crystal & space group & case & lab value & method & remark & result \\
\hline
TlInZnSiTe4 & I222 & +1.5% uniaxial strain along [100], other dimensions held & - & PBEsol & - & energy relative to the unstrained structure 1.318 meV per atom; σ (uniaxial, tension positive) 0.962 GPa \\
Sc2N & R-3m & - & - & r2SCAN & - & theoretical band gap 0.0 eV \\
Hf3Nb5Ru4 & I4/mmm & +1% uniaxial strain along [001] & - & r2SCAN & - & DOS near E$_F$ (about ±0.4 eV) 0.701 states/eV per atom; energy relative to the unstrained structure 0.445 meV per atom; σ (uniaxial, tension positive) 1.108 GPa \\
FeCaS$_2$O$_8$ & C2/m, no. 12 & - & - & B3LYP & - & average volume per atom 13 A^3/atom \\
Zn$_3$CdSe$_2$Te$_2$ & R3m, no. 160 & ε = +2.25% along [11$\bar{2}$0], all other strain components zero & - & Stillinger-Weber (force field) & - & energy relative to the unstrained structure 4.112 meV per atom; σ (uniaxial, tension positive) 2.128 GPa \\
Sn$_3$InAg$_2$ & Fmm2, no. 42 & - & - & PBEsol & - & B$_0$ 68 GPa \\
monoclinic AlAsGaIn5Sb6 & Cm & - & - & PET-MAD-S 1.6 (machine-learned potential) & - & formation energy from the elements -0.3 eV atom⁻¹ \\
Ga$_2$Ru & I4/mmm, no. 139 & - & Ga2Ru (Fddd): formation enthalpy = -123 kJ/mol (give or take 0.017, by direct synthesis calorimetry) & TPSS & doubtful: it includes the strain energy of another functional's geometry & formation energy from the elements -0.4 eV atom⁻¹ \\
Ti2Li & I4/mmm & - & - & HSE06 & - & average volume per atom 19 A^3/atom \\
HfNa$_2$O$_3$ & C2/c, no. 15 & - & - & HSE06 & - & theoretical band gap 5.1 eV \\
Al$_5$Ag$_3$ & Amm2, no. 38 & - & - & r2SCAN+SOC & - & DOS near E$_F$ (about ±0.2 eV) 0.306 states/eV per atom \\
Y4NS3 & I4/mmm & - & - & r2SCAN & - & formation energy from the elements -2.1 eV atom⁻¹ \\
CdSrCs$_2$Cl$_6$ & Fm$\bar{3}$m, no. 225 & (110) in-plane biaxial strain of -1.6% & - & r2SCAN & - & energy relative to the unstrained structure 2.529 meV per atom; mean in-plane stress σ$_∥$ (positive = tensile) -0.800 GPa \\
B4 MgSe & - & ε$_{biax}$ = +1.5% in the (11$\bar{2}$0) plane, all other strains zero & unstrained MgSe (phase not stated): refractive index = 2.44 (at 589 nm) & HSE06+BSE & - & n at 589 nm including e–h interaction 2.454 \\
AgCuAl & Ama2 & - & - & r2SCAN & - & DOS near E$_F$ (about ±0.2 eV) 0.247 states/eV per atom; direction-averaged Drude plasma frequency 7.307 eV; ρ$_{0λ}$ averaged over transport directions 10.37 10⁻¹⁶ Ω m² \\
InAl$_3$Ba$_2$Se$_4$Te$_4$ & Pm, no. 6 & - & - & r2SCAN & - & static ε$_r$ 10 \\